DFT results

rhombohedral BeZnS2 [R3m, rhombohedral], +2% biaxial strain in the (0001) plane by MACE-MPA-0 (machine-learned potential) → E(ε) − E(0) 6.910 meV per atom, mean in-plane normal stress in the tension-positive convention 3.130 GPa
CSi3 [P-4m2] by PBE → heat of formation 0.2 eV atom⁻¹
monoclinic Ge3Si3C [Cm, monoclinic] by GFN1-xTB (tight binding) → calculated bandgap energy 0.0 eV
hexagonal ordered Ta0.5Nb0.5SSe [P-6m2, hexagonal] by WC → calculated bandgap energy 0.0 eV
SnZn4S5 [R3m] by PET-OMat-S (machine-learned potential) → wavenumber of the lowest-lying optical phonon at the Brillouin zone centre (negative if imaginary) 37.13 1/cm
hexagonal Ag4CTe6O [P-62m, hexagonal] by PBE → average DOS within approximately ±0.4 eV of the Fermi level 0.492 states/eV per atom
orthorhombic Sc2HfNbAg4 [Pmm2, orthorhombic] by PET-OMat-S (machine-learned potential) → heat of formation 0.0 eV atom⁻¹
rhombohedral AgAlO2 [R3m, rhombohedral], at 4.5 GPa by PBE+D3(BJ) → atomic volume 11 Å^3/atom; vs experiment: AgAlO2 (P63/mmc) at ambient pressure: volume 11.09 Å³/atom (diffraction)